triclinic C₁₈H₄F₄N₄S₄ (No. 2), at 3 GPa by r2SCAN+rVV10 -> volume 10.4 Å³ per atom [measured: C18H4F4N4S4 (P-1) at ambient pressure: volume = 12.15 Å³/atom (93 K, diffraction)]
tetragonal ordered Cu₄Sn₀.₅Ge₀.₅ (No. 89), -0.5% axial strain in the [110] direction by HSE06 -> volume 14.5 Å³ per atom